In2O3 (P-3m1) by MACE-MPA-0 (machine-learned potential) -> average volume per atom 13.0 Å³/atom; vs observed: In2O3 (R-3c): volume 12.61 Å³/atom (diffraction)
MgCdZn2Te4 (P3m1), 1 + 1 superlattice by PET-OMAD-S (machine-learned potential) -> average volume per atom 30.8 Å³/atom
BaNi2P2 (I4/mmm) by WC (remark: doubtful: it includes the strain energy of another functional's geometry) -> E_f -0.83 eV atom⁻¹
MnFeCoNi2 (Pc), 2 + 2 superlattice by MACE-MPA-0 (machine-learned potential) -> arithmetic mean of the Voigt and Reuss shear moduli 85.62 GPa, VRH-averaged elastic modulus E 216.8 GPa, Poisson's ratio (Hill) 0.266, longitudinal sound velocity vl (polycrystalline) 5.666 km/s, S-wave velocity of the polycrystalline material 3.199 km/s, Debye temperature ΘD from the average sound velocity 470.7 K
Co3Ag (P6_3/mmc) by PET-OMat-S (machine-learned potential) -> bulk modulus B 146 GPa
wurtzite AlSb (P63mc) by DFT-PBEsol -> theoretical Eg 0.96 eV; vs observed: AlSb (F-43m): band gap 1.63 eV (300 K)
MoS2, 2D slab, two layers, parallel, S over a hollow by r²SCAN+rVV10 (remark: doubtful) -> electron affinity (EA) 4.24 eV
Sn2S3Te (C2) by DFT-r2SCAN -> average volume per atom 32.3 Å³/atom
Cd2MgZnSeTe3 (Pmm2), 2 + 2 superlattice by PET-OMat-S (machine-learned potential) -> arithmetic mean of the Voigt and Reuss shear moduli 15.46 GPa, VRH-averaged elastic modulus E 40.88 GPa, Poisson's ratio (Hill) 0.322, longitudinal sound velocity vl (polycrystalline) 3.436 km/s, S-wave velocity of the polycrystalline material 1.761 km/s, Debye temperature ΘD from the average sound velocity 184.4 K
GaAlSb2 (Cm) by PET-MAD-S 1.6 (machine-learned potential) -> average volume per atom 29.2 Å³/atom
Li2Cu2TiS4 (Cm), 2 + 2 superlattice by DFT-PBE -> average volume per atom 19.0 Å³/atom
AsSI (Pnma) by rev-vdW-DF2 -> orientationally averaged effective hole mass (harmonic average) 0.509 m₀
MoSTe, sheet, two layers, turned 180°, Te over S by r²SCAN+D3(BJ) (remark: doubtful) -> E_vac − EF 6.01 eV
Sb2SeTe2, 2D slab, two layers, turned 180°, Te over Se by PBE+D3 (remark: doubtful) -> ionization potential (IP) 5.31 eV
TaCo3 (I4/mmm) by MACE-MPA-0 (machine-learned potential) -> average volume per atom 12.3 Å³/atom; vs observed: TaCo3 (Pm-3m): volume 12.36 Å³/atom (diffraction)
NiBr2, 2D slab by PBE+D3(BJ) -> lattice constant a 3.639 Å, mean nearest-neighbour (NN) spacing 2.533 Å, geometric thickness (center to center of the outermost atoms) 2.829 Å